Within r2SCAN, a (11-20)-oriented surface of ordered Sn0.25Si0.25Ge0.5 in P3m1, trigonal (4.1 Å film, hydrogen-capped) is found to have a calculated smallest direct gap of 3.161 eV.
Within HSE06@PBE, a (11-20)-oriented surface of yttrium orthoaluminate (YAlO3) in R-3c, rhombohedral (5.3 Å film) is found to have a calculated smallest direct gap of 5.541 eV.
Experimentally, MgO (Fm-3m) has a band gap of 8.0 eV (probably optical gap). Within HSE06, B4 magnesium oxide is found to have a calculated smallest direct gap of 5.151 eV.
The (001) surface of ZrGeO4 in I41/a (10.5 Å film) was studied in HSE06, where its calculated smallest direct gap equals 5.717 eV.
Within r2SCAN, a (010)-oriented surface of silver(III) oxide (Ag2O3) in Fdd2, orthorhombic (6.5 Å film) is found to have a calculated smallest direct gap of 0.407 eV.
When bulk WS2 (P63/mmc) is measured, the smallest direct gap is 2.0 eV (300 K, A exciton transition energy, exciton binding not added). A sheet of 2H-WS2 in P63/mmc (2 layers) was studied in LDA, where its calculated smallest direct gap equals 1.830 eV.
As measured, bulk ZrO2 (monoclinic, P21/c) has a smallest direct gap of 5.3 eV (electron energy loss spectroscopy). A (100)-oriented surface of baddeleyite (zirconium dioxide) (5.1 Å film) was studied in PBE0@PBE, where its calculated smallest direct gap equals 5.988 eV.
A (11-20)-oriented surface of ScCdInO4 in R3m, rhombohedral (5.1 Å film) was studied in PBE0, where its calculated smallest direct gap equals 3.710 eV.